First-principles data

According to DFT-PBEsol, LiMgSb in #186 has an elastic Debye temperature of 250.3 K. At the DFT (LDA) level, CdSc$_2$InN in #123 shows a density of states within about 0.2 eV of the Fermi level of 0.440 states/eV per atom. At the PET-OMat-S (machine-learned potential) level, ZrCuAl$_2$ in #123 shows a shear modulus (Hill average) of 67.27 GPa, a Young's modulus (Hill average) of 167.6 GPa, an elastic constant C11 of 174.9 GPa, an elastic constant C12 of 71.92 GPa, an elastic constant C13 of 77.83 GPa and an elastic constant C33 of 183.2 GPa. According to DFT-PBEsol, InGa$_2$AlAs$_4$ in #160 has an energy of formation of -0.30 eV per atom. At the PET-MAD-S 1.6 (machine-learned potential) level, baddeleyite-type TiO2 in P21/c (-1.5% biaxial strain in the (001) plane) shows a volume of 9.6 Å³ per atom. As measured, unstrained TiO2 (P21/c) has a volume of 8.68 Å³/atom (diffraction). According to DFT-r2SCAN, W$_2$Pt$_3$ in #139 has a bulk modulus of 294 GPa. According to DFT-r2SCAN, CdHg$_3$S$_3$Se in #160 (remark: without LO-TO splitting) has a top optical phonon of 278 cm⁻¹. At the DFT (LDA) level, TiTaNbC$_3$ in #164 shows an energy of formation of -0.79 eV per atom. According to DFT-PBEsol, Sc$_2$Rh$_3$Ge in #166 (remark: without LO-TO splitting) has a top optical phonon of 350 cm⁻¹. According to DFT (LDA), Ru$_2$Si$_3$ in #139 has an energy of formation of -0.42 eV per atom. According to DFT-PBEsol, WVSi2 in P-6m2 has a calculated band gap of 0.00 eV. According to r²SCAN+SOC, Ta$_2$MoN$_3$ in #155 (uniaxial strain ε = +1% along [0001]) has a density of states within about 0.2 eV of the Fermi level of 0.372 states/eV per atom, an energy relative to the unstrained cell of 2.254 meV/atom and a uniaxial stress, positive in tension of 6.899 GPa. At the MACE-MPA-0 (machine-learned potential) level, NiPt$_5$Cu$_4$Ga$_2$ in #12 (8 GPa) (remark: without LO-TO splitting) shows a top optical phonon of 245 cm⁻¹. At the DFT-PBEsol level, Mg2SiO4 in I-42d shows an energy of formation of -2.87 eV per atom. When Mg2SiO4 (forsterite, Pnma) is measured, the formation enthalpy is -2173 kJ/mol, or -3.2174 eV/atom (298.15 K). At the LDA (VWN) level, 1T-TiTe$_2$ in #164 shows a density of states within about 0.2 eV of the Fermi level of 0.537 states/eV per atom and a mean Fermi velocity of 3.775 10⁵ m/s. According to PET-OMAD-S (machine-learned potential), TiAlSi in Cmcm has a bulk modulus of 117 GPa. According to DFT-PBEsol, Na$_2$LaScSeS$_3$ in #6 has a bulk modulus of 45 GPa. According to AM05, Ti$_2$FeAl$_3$ in #166 has a density of states within about 0.4 eV of the Fermi level of 1.072 states/eV per atom, a spin polarisation near the Fermi level of -6.83 % and a largest spin moment on one atom of 1.268 μB. At the OFR2 level, AgTeS in #1 (remark: doubtful: it includes the strain energy of another functional's geometry) shows an energy of mixing from AgS2 and AgTe2 in the Cc structure of 49.84 meV/atom. According to PET-MAD-S 1.6 (machine-learned potential), In$_2$PSb in #160 (lattice fixed to that of In$_2$AsSb) has a lowest optical phonon at the zone centre (negative if imaginary) of 32.95 cm⁻¹. According to DFT (LDA), CaS2 in I4/mcm has a lowest optical phonon at the zone centre (negative if imaginary) of 83.59 cm⁻¹. At the DFT-r2SCAN level, RbBrF$_2$ in #166 shows a lattice constant a of 4.617 Å, a lattice constant c of 17.56 Å, a density of 3.124 g/cm³, a mean distance to the nearest neighbour of 2.190 Å, a shortest distance from Rb to its first shell of neighbours of 2.830 Å and a longest distance from Rb to its first shell of neighbours of 2.830 Å. At the MS0 level, In$_3$Al$_2$NSb$_4$ in #160 shows a density of states within about 0.2 eV of the Fermi level of 0.143 states/eV per atom. At the DFT (LDA) level, Ca$_4$BiTe$_2$Br in #139 (1.5 GPa) (remark: without LO-TO splitting) shows a top optical phonon of 201 cm⁻¹. At the vdW-DF3-opt2 level, Cd$_3$Hg$_2$Se$_5$ in #160 ((10$\bar{1}$0) biaxial strain, ε = +1%) shows a volume of 29.6 Å³ per atom. According to DFT (LDA), ScTe in P-6m2 has a density of states within about 0.2 eV of the Fermi level of 1.329 states/eV per atom and a mean Fermi velocity of 2.554 10⁵ m/s. At the DFT-PBEsol level, Mg$_3$ZnS$_2$SeTe in #6 shows a volume of 24.8 Å³ per atom. According to r²SCAN+SOC, LuTiGa in P4/nmm has an energy of formation of -0.48 eV per atom. At the DFT (LDA) level, NiAs-type NbS (uniaxial strain ε = +1% along [1$\bar{1}$00]) (remark: without LO-TO splitting) shows a top optical phonon of 406 cm⁻¹. According to r²SCAN+D3(BJ), SnPtS$_2$TeSe in #12 ([010] axis strained by +2.4%, remaining dimensions unchanged) has an energy relative to the unstrained cell of 5.356 meV/atom and a uniaxial stress, positive in tension of 2.931 GPa. At the DFT-r2SCAN level, infinite-layer SrCuO$_2$ in #123 shows a bulk modulus of 124 GPa. At the DFT-PBEsol level, B$_2$NP in #115 (remark: doubtful) shows a mean electronic relative permittivity of 8.418 and a long-wavelength refractive index (mean over directions) of 2.901.